NbO₇Y₃ [Cmcm, No. 63], +0.8% isotropic strain within the (001) plane by PBE0 → calculated energy band gap 5.22 eV
FHfN [R3̄m, No. 166] by HSE06 hybrid DFT → calculated energy band gap 3.63 eV
BiCaLaO₆Zr [R3, No. 146], at the lattice parameters of SrLaBiZrO₆ by r2SCANh → calculated energy band gap 4.66 eV
C₃Cl₃N₃ [C2/c, No. 15], under 8 GPa pressure by r2SCAN+D3(BJ) → calculated energy band gap 3.52 eV
CuHf₂IrTi₂ [P4/mmm, No. 123], -3.6% equibiaxial strain in (001), other strain components zero by HSE06 hybrid DFT → calculated energy band gap 0.00 eV
F₂OTi [P4/mmm, No. 123] by r2SCAN meta-GGA → calculated energy band gap 2.57 eV [expt.: F2OTi (cubic, Pm-3m): band gap = 2.97 eV (powder, UV-Vis diffuse reflectance)]
Cl₃CoLi [Cmc2₁, No. 36], magnetic moments reversed on every other (001) plane by HSE06+D3(BJ) → calculated energy band gap 4.20 eV
AgNi₂S₄ [P2/m, No. 10] by DFT-LDA → calculated energy band gap 0.00 eV
cubic antiperovskite Ca₃GeO [Pm3̄m, No. 221], +2% isotropic strain within the (001) plane by DFT (PBEsol) → calculated energy band gap 0.00 eV [expt.: unstrained Ca3GeO (Imma): band gap = 0.8 eV (powder, diffuse reflectance)]
Ge₂Sn₃ [Cm, No. 8], strained +1.2% in shear between [100] and [010] by HSEsol → calculated energy band gap 0.00 eV
Mo₃W [Fm3̄m, No. 225], under 5 GPa pressure by DFT (PBEsol) → calculated energy band gap 0.00 eV
Al₄Rh₅Tl [P4/mmm, No. 123], strained +1.2% in shear between [100] and [001] by HSE06 hybrid DFT → calculated energy band gap 0.00 eV
FeIr₃Pd₃Pt [Pmm2, No. 25] by GAM → calculated energy band gap 0.00 eV
C₂Ca-II by HSE12s → calculated energy band gap 3.37 eV
Au₂InTi [P4/mmm, No. 123] by PBEsol+DMFT → calculated energy band gap 0.00 eV
Ba₃Bi₂MnO₉ [P3̄m1, No. 164] by HSE06 hybrid DFT → calculated energy band gap 0.00 eV
Co₃CuInSn [P3m1, No. 156] by DFT (PBEsol) → calculated energy band gap 0.00 eV
CNb₂ [P3̄m1, No. 164], strained +2.4% in shear between [11̄00] and [112̄0] by HSE06 hybrid DFT → calculated energy band gap 0.00 eV [expt.: unstrained NbC0.5 (alloy, orthorhombic): band gap = 0 eV (a metal, no gap)]
Ba₂O₅Sc₂ [P4/mmm, No. 123], under 9 GPa pressure by DFT (PBEsol) (remark: doubtful: two programs disagree under PBEsol) → calculated energy band gap 1.51 eV
FeSi₂ [Fm3̄m, No. 225], +1.5% equibiaxial strain in (111), other strain components zero by r2SCAN meta-GGA → calculated energy band gap 0.00 eV [expt.: unstrained FeSi2 (Cmce): band gap = 0.87 eV (direct, optical absorption)]
Au3Cu4Si [P4/mmm], at 9 GPa by DFT (PBEsol) → calculated energy band gap 0.00 eV
CrMoN₄W₂ [P6̄2m, No. 189] by BEEF-vdW → calculated energy band gap 0.00 eV
RaCr2Bi2 [I4/mmm], +1% biaxial strain in the (110) plane by HSE06 hybrid DFT → calculated energy band gap 0.00 eV
AsKRb₂ [P6₃/mmc, No. 194], +1% isotropic strain within the (0001) plane by DFT (PBEsol) → calculated energy band gap 0.00 eV